Calculated properties

Within rVV10, C$_{10}$H$_{16}$O$_5$ (P1) (at a pressure of 2 GPa) is found to have a lattice parameter a of 5.666 Å, a lattice constant b of 6.297 Å, a unit-cell edge length c of 7.060 Å, a ρ of 1.582 g cm⁻³, an average nearest-neighbor distance of 1.144 Å and a minimum first-shell coordination distance d$_{min}$ of H of 0.990 Å.

Ga$_2$ZnCo$_9$ (P4/mmm) (-4.5% biaxial strain parallel to (001)) was studied in GGA-PBEsol, where its lattice parameter a equals 3.376 Å, its unit-cell edge length c equals 11.31 Å, its ρ equals 9.470 g cm⁻³, its average nearest-neighbor distance equals 2.387 Å, its minimum first-shell coordination distance d$_{min}$ of Ga equals 2.387 Å and its longest Ga bond length in the first coordination shell equals 2.539 Å.

KO (Cmce) (under uniaxial strain of +0.75% in the [100] direction) was studied in HSE, where its lattice parameter a equals 6.796 Å, its lattice constant b equals 6.989 Å, its unit-cell edge length c equals 6.491 Å, its ρ equals 2.374 g cm⁻³, its average nearest-neighbor distance equals 2.090 Å and its minimum first-shell coordination distance d$_{min}$ of O equals 1.493 Å. As measured, KO (Cmce) has a = 6.736, b = 7.001, c = 6.479 Å (diffraction, on the paper's own axes). As measured, unstrained KO (Cmce) has a density of 2.4 g/cm³.

Within HSE, GaMgSiN$_3$ (Cc) (+2% biaxial strain parallel to (001)) is found to have a lattice parameter a of 9.689 Å, a lattice constant b of 5.601 Å, a unit-cell edge length c of 4.918 Å, a ρ of 4.085 g cm⁻³, an average nearest-neighbor distance of 1.839 Å and a minimum first-shell coordination distance d$_{min}$ of Si of 1.731 Å.

Ti2Rh2CoCuAl2 (P-4m2) was studied in GGA-PBEsol, where its lattice parameter a equals 4.221 Å, its unit-cell edge length c equals 5.991 Å, its ρ equals 7.438 g cm⁻³ and its average nearest-neighbor distance equals 2.577 Å.

Au$_6$MnHf (C2/m) was studied in GGA-PBEsol, where its lattice parameter a equals 8.957 Å, its lattice constant b equals 4.139 Å, its unit-cell edge length c equals 8.301 Å, its ρ equals 17.28 g cm⁻³, its average nearest-neighbor distance equals 2.838 Å and its cell angle beta (conventional cell) equals 117.9 °.

Within r²SCAN, Be$_7$CdS$_5$Se$_3$ (P3m1) is found to have a lattice parameter a of 3.594 Å, a unit-cell edge length c of 23.89 Å, a ρ of 3.559 g cm⁻³ and an average nearest-neighbor distance of 2.162 Å.

Within GGA-PBEsol, B$_2$PAs (P3m1) (+2.4% biaxial strain parallel to (0001)) is found to have a lattice parameter a of 3.351 Å, a unit-cell edge length c of 5.409 Å, a ρ of 4.026 g cm⁻³, an average nearest-neighbor distance of 2.010 Å, a minimum first-shell coordination distance d$_{min}$ of B of 1.972 Å and a longest B bond length in the first coordination shell of 2.095 Å.

Within rev-vdW-DF2, MnGeTe$_3$ (R$\bar{3}$) (NM calculation) is found to have a lattice parameter a of 6.948 Å, a unit-cell edge length c of 17.69 Å, a ρ of 6.875 g cm⁻³ and an average nearest-neighbor distance of 2.577 Å.

NiCaO$_2$ (P4/mmm) (at a pressure of 8 GPa) was studied in r²SCAN, where its lattice parameter a equals 3.712 Å, its unit-cell edge length c equals 3.118 Å, its ρ equals 5.055 g cm⁻³, its average nearest-neighbor distance equals 1.998 Å, its minimum first-shell coordination distance d$_{min}$ of Ca equals 2.424 Å and its longest Ca bond length in the first coordination shell equals 2.424 Å.

Within r²SCAN, cubic TiBaO$_3$ (at a pressure of 8 GPa) is found to have a lattice parameter a of 3.944 Å, a ρ of 6.312 g cm⁻³, an average nearest-neighbor distance of 2.135 Å, a minimum first-shell coordination distance d$_{min}$ of O of 1.972 Å, a longest O bond length in the first coordination shell of 1.972 Å and a change in cell volume of -3.973 %. When TiBaO3 (cubic, Pm-3m) at ambient pressure is measured, a = 4.01 Å (above 120 C) and the density is 6.02 g/cm³.

Within GGA-PBEsol, Co4RhNiAl6 (Imm2) (-0.5% uniaxial strain along [001]) is found to have a lattice parameter a of 4.045 Å, a lattice constant b of 5.730 Å, a unit-cell edge length c of 12.09 Å, a ρ of 6.630 g cm⁻³, an average nearest-neighbor distance of 2.447 Å and a minimum first-shell coordination distance d$_{min}$ of Rh of 2.503 Å.

Within r²SCAN, Ti2CoCu (I4/mmm) is found to have a lattice parameter a of 3.859 Å, a unit-cell edge length c of 14.76 Å, a ρ of 6.592 g cm⁻³ and an average nearest-neighbor distance of 2.529 Å.

Within r²SCAN, ordered Mg$_{0.5}$Zn$_{0.5}$SnP$_2$O$_8$ (C2/m) is found to have a lattice parameter a of 15.11 Å, a lattice constant b of 5.275 Å, a unit-cell edge length c of 7.914 Å, a ρ of 4.273 g cm⁻³, an average nearest-neighbor distance of 1.602 Å and a cell angle beta (conventional cell) of 119.4 °.

Sc2CuInO5 (P3m1) (at 3 GPa) was studied in r²SCAN, where its lattice parameter a equals 3.244 Å, its unit-cell edge length c equals 11.76 Å, its ρ equals 5.396 g cm⁻³, its average nearest-neighbor distance equals 2.084 Å, its minimum first-shell coordination distance d$_{min}$ of O equals 1.973 Å and its longest O bond length in the first coordination shell equals 2.392 Å.

Within GGA-PBEsol, PdMn (P4/mmm) (remark: not the ground state) is found to have a lattice parameter a of 2.910 Å, a ρ of 9.308 g cm⁻³, an average nearest-neighbor distance of 2.669 Å, a minimum first-shell coordination distance d$_{min}$ of Pd of 2.669 Å and a longest Pd bond length in the first coordination shell of 2.910 Å. Experiment gives PdMn (P4/mmm) a = 2.877, c = 3.585 Å (diffraction).

Within r²SCAN, Cu$_4$AuHf (F$\bar{4}$3m) is found to have a lattice parameter a of 6.885 Å, a ρ of 12.81 g cm⁻³ and an average nearest-neighbor distance of 2.572 Å.

Within GGA-PBEsol, Pt$_3$Fe$_5$ (P4/mmm) is found to have a lattice parameter a of 5.311 Å, a unit-cell edge length c of 3.665 Å, a ρ of 13.89 g cm⁻³ and an average nearest-neighbor distance of 2.603 Å.

Within HSE, Al$_7$Sb$_5$As$_2$ (R3m) (at a pressure of 4.5 GPa) is found to have a lattice parameter a of 4.171 Å, a unit-cell edge length c of 71.70 Å, a ρ of 4.369 g cm⁻³, an average nearest-neighbor distance of 2.530 Å, a minimum first-shell coordination distance d$_{min}$ of Sb of 2.582 Å and a longest Sb bond length in the first coordination shell of 2.610 Å.

Within r2SCAN+D3(BJ), C8H6N2O2S4 (P-1) is found to have a lattice parameter a of 4.741 Å, a lattice constant b of 5.463 Å, a unit-cell edge length c of 10.58 Å, a ρ of 1.796 g cm⁻³ and an average nearest-neighbor distance of 1.294 Å. In experiments on C8H6N2O2S4 (P-1), a = 4.733, b = 5.627, c = 10.879 Å (single crystal, 298 K, single-crystal X-ray diffraction, on the paper's own axes).

Within r²SCAN, Cu$_6$Ni (C2/m) (under uniaxial strain of -0.75% in the [010] direction) is found to have a lattice parameter a of 8.344 Å, a lattice constant b of 2.498 Å, a unit-cell edge length c of 7.583 Å, a ρ of 9.294 g cm⁻³, an average nearest-neighbor distance of 2.497 Å and a minimum first-shell coordination distance d$_{min}$ of Ni of 2.495 Å.

Ga$_5$N$_4$P (R3m) was studied in r²SCAN, where its lattice parameter a equals 3.305 Å, its unit-cell edge length c equals 41.14 Å, its ρ equals 5.578 g cm⁻³ and its average nearest-neighbor distance equals 1.984 Å.

Within r²SCAN, InHf$_3$O (Cmcm) (+3% biaxial strain parallel to (001)) is found to have a lattice parameter a of 3.361 Å, a lattice constant b of 11.84 Å, a unit-cell edge length c of 9.084 Å, a ρ of 12.24 g cm⁻³, an average nearest-neighbor distance of 2.402 Å and a minimum first-shell coordination distance d$_{min}$ of In of 2.940 Å.

V7Cu (I4/mmm) was studied in r²SCAN, where its lattice parameter a equals 4.181 Å, its unit-cell edge length c equals 11.98 Å, its ρ equals 6.663 g cm⁻³ and its average nearest-neighbor distance equals 2.536 Å.

Within r²SCAN, AlBa$_2$O$_4$ (I4/mmm) is found to have a lattice parameter a of 3.942 Å, a unit-cell edge length c of 13.18 Å, a ρ of 5.929 g cm⁻³ and an average nearest-neighbor distance of 2.162 Å.

Within r²SCAN, Mg2ZnGeO4 (C2/m) is found to have a lattice parameter a of 10.32 Å, a lattice constant b of 3.058 Å, a unit-cell edge length c of 5.364 Å, a ρ of 4.992 g cm⁻³, an average nearest-neighbor distance of 2.116 Å and a cell angle beta (conventional cell) of 99.86 °.

Within HSE, TaYN$_2$O (Pmc2$_1$) (at a pressure of 5 GPa) is found to have a lattice parameter a of 3.660 Å, a lattice constant b of 6.048 Å, a unit-cell edge length c of 5.691 Å, a ρ of 8.274 g cm⁻³, an average nearest-neighbor distance of 2.015 Å and a minimum first-shell coordination distance d$_{min}$ of N of 1.889 Å.

Within r²SCAN, CuBaSO (Pmmm) (under uniaxial strain of +0.75% in the [001] direction) is found to have a lattice parameter a of 4.125 Å, a lattice constant b of 4.354 Å, a unit-cell edge length c of 4.485 Å, a ρ of 5.132 g cm⁻³, an average nearest-neighbor distance of 2.399 Å and a minimum first-shell coordination distance d$_{min}$ of S of 2.177 Å.

ordered Ge$_{2.5}$Si$_{1.5}$C$_3$ (Cm) (-2% biaxial strain parallel to (001)) was studied in r²SCAN, where its lattice parameter a equals 23.26 Å, its lattice constant b equals 3.183 Å, its unit-cell edge length c equals 4.812 Å, its ρ equals 4.935 g cm⁻³, its average nearest-neighbor distance equals 1.815 Å and its minimum first-shell coordination distance d$_{min}$ of Ge equals 1.955 Å.

Ni$_8$As$_2$P (C2/m) (-1.6% biaxial strain parallel to (001)) was studied in r²SCAN, where its lattice parameter a equals 12.57 Å, its lattice constant b equals 3.694 Å, its unit-cell edge length c equals 5.827 Å, its ρ equals 8.748 g cm⁻³, its average nearest-neighbor distance equals 2.282 Å and its minimum first-shell coordination distance d$_{min}$ of P equals 2.219 Å.

Hg$_2$U (P6/mmm) (+1.2% biaxial strain parallel to (0001)) was studied in GGA-PBEsol, where its lattice parameter a equals 5.122 Å, its unit-cell edge length c equals 2.932 Å, its ρ equals 15.93 g cm⁻³, its average nearest-neighbor distance equals 2.932 Å, its minimum first-shell coordination distance d$_{min}$ of U equals 2.932 Å and its longest U bond length in the first coordination shell equals 3.301 Å. Measurements on unstrained Hg2U (AlB2 type, P6/mmm) find a = 4.98, c = 3.22 Å. Measurements on unstrained Hg2U (hexagonal, P6/mmm) find a density of 15.29 g/cm³.

HfAg$_2$Rb$_2$Te$_4$ (C2/m) (+1% biaxial strain parallel to (001)) was studied in r²SCAN, where its lattice parameter a equals 16.60 Å, its lattice constant b equals 4.410 Å, its unit-cell edge length c equals 8.557 Å, its ρ equals 6.095 g cm⁻³, its average nearest-neighbor distance equals 3.041 Å and its minimum first-shell coordination distance d$_{min}$ of Hf equals 2.926 Å.